At the r2SCAN level, substitutional tin on the gallium site (Sn_Ga) (site 3 of 6) in As₅Ga₆P [Pm] (1 in 12) shows an a of 6.992 Å, a lattice constant b of 4.038 Å, a c of 9.853 Å, a mean dopant–neighbour distance over the 4 closest atoms of 2.603 Å and a change in cell volume per atom of 3.915 %.
At the r2SCAN level, substitutional lead on the copper site (Pb_Cu) in Ba₃Cu₂Fe₂O₅Se₂ [Fmmm] (1 in 4) (remark: not the ground state) shows an a of 5.799 Å, a lattice constant b of 5.772 Å, a c of 29.84 Å, a mean dopant–neighbour distance over the 4 closest atoms of 2.831 Å and a change in cell volume per atom of 7.010 %.
Measurements on PdF3 (R-3c) find a = 5.009, c = 14.118 Å (diffraction). At the r2SCAN level, palladium(II) hexafluoropalladate(IV) (PdF₃) [R3̄c] shows an a of 5.044 Å and a c of 14.22 Å.
According to r2SCAN, substitutional aluminum on the platinum site (Al_Pt) (next to 3 Pt and 3 Te) in mitrofanovite Pt₃Te₄ (1 in 12) has an a of 4.026 Å, a c of 36.78 Å, a mean dopant–neighbour distance over the 6 closest atoms of 2.693 Å and a change in cell volume per atom of 0.403 %.
According to r2SCAN, HfPt₄Sb₄Ti₂ [I4̄2m] has an a of 6.268 Å and a c of 12.27 Å.
At the r2SCAN level, Au₂BaGaGe [P4/nmm] shows an a of 4.627 Å, a c of 10.59 Å, a mass per unit volume of 9.867 g/cm³, an average nearest-neighbour interatomic distance of 2.827 Å and a shortest nearest-neighbor distance of 2.655 Å.
According to r2SCAN, Mn3TeO8 [C2/m] (remark: not the ground state) has an a of 9.298 Å, a lattice constant b of 5.865 Å and a c of 4.650 Å.
At the r2SCAN level, substitutional mercury on the zinc site (Hg_Zn) in Cu₂SSiTe₃Zn [Cm] (1 in 4) shows an a of 8.218 Å, a lattice constant b of 8.304 Å, a c of 7.017 Å, a mean dopant–neighbour distance over the 4 closest atoms of 2.762 Å and a change in cell volume per atom of 1.531 %.
According to PBEsol, a (001) film of Ni3P (about 10 Å thick) has an a of 3.340 Å, a lattice constant b of 7.768 Å, an average nearest-neighbour interatomic distance of 2.196 Å and a distance between the outermost atomic planes of 8.721 Å.
At the PBEsol level, HgP₂ [P4₃2₁2] shows an a of 5.252 Å, a c of 19.61 Å, a mass per unit volume of 6.449 g/cm³, an average nearest-neighbour interatomic distance of 2.280 Å and a shortest nearest-neighbor distance of 2.176 Å.
According to r2SCAN, Bi2Pd [Pa-3] has an a of 6.774 Å.
At the r2SCAN level, substitutional gold on the niobium site (Au_Nb) (11-fold site) in pentaniobium trisilicide (Nb₅Si₃) [Fmmm] (1 in 20) shows an a of 9.330 Å, a lattice constant b of 9.326 Å, a c of 11.88 Å, a mean dopant–neighbour distance over the 11 closest atoms of 2.910 Å and a change in cell volume per atom of 0.313 %.
According to r2SCAN, AgBaSbSr [F4̄3m] has an a of 8.140 Å.
According to r2SCAN, V substituting for Cr in CrRh2Sn [P4/mmm] (1 in 8) has an a of 4.162 Å, a c of 3.542 Å, a mean dopant–neighbour distance over the 12 closest atoms of 2.788 Å and a change in cell volume per atom of 0.064 %.
According to r2SCAN, P substituting for Al in chalcopyrite AgAlSe2 [I-42d] (1 in 8) has an a of 6.010 Å, a c of 10.99 Å, a mean dopant–neighbour distance over the 4 closest atoms of 2.512 Å and a change in cell volume per atom of 0.995 %.
According to r2SCAN, Ga₃In₄SeTe₆ [P1̄] has an a of 4.310 Å, a lattice constant b of 9.476 Å and a c of 10.42 Å.